Task: estimate the PET-OMAD-S (machine-learned potential) result for Bi2ZnS4 (I-42d).
Answer: incompressibility 57 GPa

Task: estimate the GFN1-xTB (tight binding) result for Sn₂GeSi (P3m1, #156).
Answer: incompressibility 56 GPa

Q: What does SevenNet-l3i5 (machine-learned potential) give for Sc₂TaNbO₈ (P2, #3)?
A: The incompressibility is 169 GPa.

Task: estimate the PBE result for Au₃Y₃Se₅S (R3, #146).
Answer: incompressibility 36 GPa

Task: estimate the GFN1-xTB (tight binding) result for B1 AgCl.
Answer: incompressibility 63 GPa
When it is measured, the bulk modulus is 44 GPa (adiabatic).

Q: What does PBE give for zinc-blende GaP (F-43m)?
A: The incompressibility is 78 GPa.
Measurements on it find a bulk modulus of 87.4 GPa (zincblende, EXAFS).

Q: What does MACE-MPA-0 (machine-learned potential) give for ZrGeO₄ (P2₁/c, #14)?
A: The incompressibility is 208 GPa.
Experiment gives ZrGeO4 (I41/a) a bulk modulus of 238 GPa (high-pressure angle-dispersive powder X-ray diffraction).

Q: What does MACE-MPA-0 (machine-learned potential) give for SnGeSi₂O₈ (P1̄, #2)?
A: The incompressibility is 233 GPa.

Q: What does MACE-MPA-0 (machine-learned potential) give for In₃Ga₃As₅P (Cm, #8)?
A: The incompressibility is 56 GPa.

Task: estimate the MACE-MPA-0 (machine-learned potential) result for Co₄CuSi₇ (P4̄3m, #215).
Answer: incompressibility 173 GPa

Q: What does MACE-MPA-0 (machine-learned potential) give for Zr2Sc2InGa (P-6m2)?
A: The incompressibility is 90 GPa.

Task: estimate the SevenNet-l3i5 (machine-learned potential) result for ZrTiSi₂ (Pmc2₁, #26).
Answer: incompressibility 143 GPa

Task: estimate the PET-OMAD-S (machine-learned potential) result for In5P3Sb2 (I-4m2).
Answer: incompressibility 54 GPa

Task: estimate the GFN1-xTB (tight binding) result for In₄Ga₆ScAlN₁₂ (Cm, #8).
Answer: incompressibility 91 GPa

Task: estimate the MACE-MPA-0 (machine-learned potential) result for YMn₆SnSi₃Ge₂ (P6̄m2, #187).
Answer: incompressibility 115 GPa

Q: What does MACE-MPA-0 (machine-learned potential) give for ScIn₂AlN₄ (P2/m, #10)?
A: The incompressibility is 191 GPa.